Within vdW-DF-cx, Ag3 K1 O6 Rb2 (C2/m, #12) (C2/m chemical order, 33% hetero-pairs) is found to have a theoretical band gap of 0.69 eV.

Li2 O8 Ti3 Zn1 (P213, #198) ((001)-plane biaxial strain: -1.6%) was studied in DFT-HSE06, where its theoretical band gap equals 4.92 eV.

Within GLLB-SC, ordered Rb0.5K0.5Cu2Cl2I (Pm, #6) ((100)-plane biaxial strain: +1.5%) is found to have a theoretical band gap of 4.45 eV.

Within DFT-HSE06, ordered Si0.5Ge0.5O2 (I-4, #82) is found to have a theoretical band gap of 6.83 eV.

Br1 I6 Rb1 (R-3m, #166) was studied in DD-RSH-CAM, where its theoretical band gap equals 2.18 eV.

Within DFT-HSE06, Cu2 Ga1 Zr1 (P63/mmc, #194) is found to have a theoretical band gap of 0.00 eV.

C4 Mo1 Si2 Ta1 (P3m1, #156) was studied in MS-PBEl, where its theoretical band gap equals 0.00 eV.

Within M06-SX, Hf1 Te5 (Cmcm, #63) (fixed CrTe5 cell) is found to have a theoretical band gap of 0.00 eV. As measured, unstrained Hf1 Te5 (Cmcm) has a band gap of 0.03 eV (single crystal, Arrhenius fit of resistivity).

Within DFT-HSE06, B2 CoFe is found to have a theoretical band gap of 0.00 eV. When CoFe (phase not stated) is measured, the band gap is 0 eV (metallic, no gap).

NbIrAgAl (P42/mmc) was studied in PBEsol+DMFT, where its theoretical band gap equals 0.00 eV.

Ag2 Be1 S4 Sn1 (I-42m, #121) was studied in DFT-HSE06, where its theoretical band gap equals 1.49 eV.

Cr1 V8 W1 (C2/m, #12) was studied in DFT-HSE06 (remark: doubtful: it relaxed to a cell whose proportions differ from the given one's by over 8%), where its theoretical band gap equals 0.00 eV.

Within PBEsol+DMFT, Co1 Cu2 (P-3m1, #164) ((0001)-plane biaxial strain: +1.5%) is found to have a theoretical band gap of 0.00 eV.

Within HSE06+D3, C14H16Cl2N2O6 (P-1, #2) (at a pressure of 1.5 GPa) is found to have a theoretical band gap of 2.49 eV.

Within DFT-HSE06, ordered Ba0.5Sr0.5Tl2Se2 (P2/m, #10) is found to have a theoretical band gap of 1.82 eV.

gamma-MgH2 (Pbcn) (-1.6% uniaxial strain along [010]) was studied in DFT-r2SCAN, where its theoretical band gap equals 4.19 eV.

Within mTASK, CaSn2S3 (P-3m1) is found to have a theoretical band gap of 1.39 eV.

Within DFT-HSE06, Hg2 Pd1 Zn2 (R-3m, #166) is found to have a theoretical band gap of 0.00 eV.

Within DFT-r2SCAN, ordered GeSe0.25S0.25Te0.5 (I-4, #82) is found to have a theoretical band gap of 0.00 eV.

Within DFT-HSE06, Ga6AlAs6Sb (R3m) (+3% biaxial strain in the (11-20) plane) is found to have a theoretical band gap of 0.00 eV.

S1 Se1 Zr1 (P-4m2, #115) (under uniaxial strain of +1% in the [100] direction, other dimensions fixed) was studied in DFT-HSE06, where its theoretical band gap equals 0.76 eV. Experiment gives unstrained S1 Se1 Zr1 (alloy, P-3m1) a band gap of 1.32 eV (optical absorption).

C4 N4 Ni1 Zn1 (P42/mcm, #132) (at a pressure of 3 GPa) was studied in PBEsol+DMFT, where its theoretical band gap equals 4.10 eV.

Within DFT-HSE06, Rb4RuO4 (C2/m) is found to have a theoretical band gap of 1.97 eV.

Ca1 Sb1 Te3 (R-3, #148) was studied in HSE06+D3(BJ), where its theoretical band gap equals 1.48 eV.

Within WC, Cs1 Nb1 O3 (P4mm, #99) is found to have a theoretical band gap of 1.64 eV.

Within DFT-r2SCAN, Mg2 Se4 Sn1 (Cmc21, #36) is found to have a theoretical band gap of 0.35 eV.

Ga3 Mg2 Mn1 (R-3m, #166) was studied in DFT-HSE06, where its theoretical band gap equals 0.00 eV.

Hf1 In2 O7 Si1 (Cm, #8) (+1.6% axial strain in the [001] direction) was studied in DFT-HSE06, where its theoretical band gap equals 4.49 eV.

Within HSE06+D3(BJ), As1 Sb1 (Fm-3m, #225) is found to have a theoretical band gap of 0.00 eV. Measurements on As1 Sb1 (R3m) find a band gap of 0 eV (metallic, no gap).

Ga1 Mg1 Pt4 Y2 (P-3m1, #164) was studied in DFT-HSE06, where its theoretical band gap equals 0.00 eV.

ordered In0.6Ga0.4N (I-4m2, #119) was studied in revTPSS, where its theoretical band gap equals 0.00 eV.

Bi1 Li3 O4 (I-43m, #217) was studied in evGW0@r2SCAN, where its theoretical band gap equals 3.63 eV.